First-principles data

ordered MgS0.6Se0.4 [Cm], ε_biax = -2.4% in the (001) plane | DFT (PBEsol) | mean atomic volume: 23.5 A^3/atom
CuNbO3 [C2/m] | MACE-MPA-0 (machine-learned potential) | mean atomic volume: 14.6 A^3/atom; vs lab value: volume 13.54 Å³/atom (diffraction)
zincblende GaN, ε_biax = -1% in the (110) plane | r2SCAN meta-GGA | mean atomic volume: 11.3 A^3/atom; vs lab value: unstrained GaN (P63mc): volume 11.52 Å³/atom (diffraction)
Pt2Cu5Ni [I4/mmm], +2% biaxial strain in the (100) plane | DFT (PBEsol) | mean atomic volume: 12.5 A^3/atom
Cu2CdGeSSe3 [Cm], P = 2 GPa | r²SCAN0 | mean atomic volume: 21.5 A^3/atom
CaZn2TeO6 [R3] | DFT (PBEsol) | mean atomic volume: 11.8 A^3/atom
SnPbGe10 [Cm] | GFN1-xTB (tight binding) | mean atomic volume: 26.2 A^3/atom
ZrPdAgSn [F-43m] | HSE12s | mean atomic volume: 18.6 A^3/atom
RbI2 [C2/m] | DFT-LDA | mean atomic volume: 43.1 A^3/atom
Ba2BiSbO6 [R-3] | DFT-LDA | mean atomic volume: 15.2 A^3/atom; vs lab value: volume 15.66 Å³/atom (diffraction)
Nb5Ag [Cmmm] | DFT (PBEsol) | mean atomic volume: 17.4 A^3/atom
Ba2Au4ZnGaIn2 [C222] | HSE06 hybrid DFT | mean atomic volume: 25.1 A^3/atom
GeC [R-3m], ε_biax = -1.5% in the (10-10) plane | WC | mean atomic volume: 12.0 A^3/atom
HfTaGe4 [C2/m] | r²SCAN+SOC | mean atomic volume: 17.0 A^3/atom
MgTe [Fm-3m] | r2SCAN meta-GGA | mean atomic volume: 26.3 A^3/atom; vs lab value: MgTe (P63mc): volume 32.42 Å³/atom (diffraction)
Ca3Pb6BiSb2 [C2/m] | HISS | mean atomic volume: 29.6 A^3/atom
Ba2HfS4 [I4/mmm], -1.5% biaxial strain in the (001) plane | DFT-LDA | mean atomic volume: 25.4 A^3/atom
CoAsO4 [C2/m], -2.4% biaxial strain in the (100) plane | r²SCAN+D3(BJ) | mean atomic volume: 10.0 A^3/atom
ordered Rb0.5K1.5Po [P-4m2] | r²SCAN+D3(BJ)-ATM | mean atomic volume: 49.3 A^3/atom
ordered Na0.5Li0.5AuF4 [C2/m], ε_biax = +3.6% in the (001) plane | HSE06 hybrid DFT | mean atomic volume: 15.5 A^3/atom
ZnBiS2I [C2/m] | DFT (PBEsol) | mean atomic volume: 23.8 A^3/atom
ilmenite-type MnNiO3 [R-3], ε_biax = -1% in the (0001) plane | r2SCAN meta-GGA | mean atomic volume: 9.2 A^3/atom
L12 Pd3Cu | rev-vdW-DF2 | mean atomic volume: 14.4 A^3/atom
FeSnF6 [R-3] | DFT (PBEsol) | mean atomic volume: 14.2 A^3/atom; vs lab value: volume 14.09 Å³/atom (diffraction)
Co4Hf3Ga [Im-3m] | MACE-MPA-0 (machine-learned potential) | mean atomic volume: 14.7 A^3/atom
Ag3VSSe3 [R3m] | PET-OMAD-S+D3(BJ) (machine-learned potential) | mean atomic volume: 25.0 A^3/atom
antiperovskite Sr3SnO | HSE12 | mean atomic volume: 27.1 A^3/atom
ordered InP0.5As0.25Sb0.25 [P3m1] | PET-OMat-S (machine-learned potential) | mean atomic volume: 29.7 A^3/atom
MgCdInBi [Pmmm] | HSE06 hybrid DFT | mean atomic volume: 25.8 A^3/atom
Ba2PtO4 [Cmmm] | DFT (PBEsol) | mean atomic volume: 19.3 A^3/atom
MoIr2Zn [P4/mmm] | DFT (PBEsol) | mean atomic volume: 14.0 A^3/atom
CaMgZn2Al [I-4m2], ε_biax = +0.75% in the (001) plane | r²SCAN+D3(BJ)-ATM | mean atomic volume: 20.4 A^3/atom